Pt₃Sn in P6₃/mmc, #194 | HSE06 | density of states within about 0.2 eV of the Fermi level: 0.273 states/eV per atom
Zn₃CdSSe₂Te in P1, #1 | HSE06 | calculated smallest direct gap: 2.003 eV
ZrPt₂S₃Se₃ in Cm, #8 | rVV10 (remark: without LO-TO splitting) | highest zone-center phonon: 338 cm⁻¹
InGa₂AlN₂As₂ in Pm, #6, at 4 GPa | PET-OMat-S (machine-learned potential) | volume: 17.2 Å³ per atom
Mg2Y2CuAu3 in I4mm | HSE06 (remark: without LO-TO splitting) | highest zone-center phonon: 234 cm⁻¹
Ca₂AuMg in P4/mmm, #123, with the lattice vectors of Ca₂AuAg | r2SCAN+SOC | density of states within about 0.2 eV of the Fermi level: 0.633 states/eV per atom | mean Fermi velocity: 5.028 10⁵ m/s
BaIn₂ in P6/mmm, #191 | MS-B86bl | calculated band gap: 0.00 eV
Sr2TeF2 in I4/mmm | PET-MAD-S 1.6 (machine-learned potential) | lowest optical phonon at the zone centre (negative if imaginary): 92.79 cm⁻¹ | mean lattice thermal conductivity at 300 K: 5.520 W/(m K) | lattice thermal conductivity across the c axis at 300 K: 6.475 W/(m K) | lattice thermal conductivity along the c axis at 300 K: 3.609 W/(m K) | mean lattice thermal conductivity at 300 K with a single isotope of each element: 5.612 W/(m K)
LiCdPTe₄ in I4̄, #82 | BEEF-vdW | electron effective mass: 0.94 electron masses
GaIn3As4 in P2/m | PET-MAD-S 1.6 (machine-learned potential) | highest zone-centre vibration of the computed cell: 192.8 cm⁻¹
Mo4Ni3 in P6/mmm | BLYP (remark: doubtful: it includes the strain energy of another functional's geometry) | formation energy: 0.07 eV per atom
Ag3CoAl4 in P4/mmm | optB86b-vdW | magnetic moment: 0.07 μB per atom
cubic BN | PBEsol+D3 | volume: 5.9 Å³ per atom; vs measured: volume 5.91 Å³/atom (diffraction)
RbTlSb₂S₄ in C2, #5 | PBEsol | hole mass (harmonic mean over directions): 0.521 m_e
Cs₂Na₂OAt₂ in I4/mmm, #139 | r2SCAN+D3(BJ) | volume: 36.0 Å³ per atom
Hf₂N in Pnnm, #58 | r2SCAN | density of states within about 0.2 eV of the Fermi level: 0.389 states/eV per atom | Drude plasma energy (mean over directions): 4.028 eV | resistivity times mean free path, ρλ (mean over directions): 15.62 10⁻¹⁶ Ω m² | energy relative to the P-3m1 structure: 8.00 meV/atom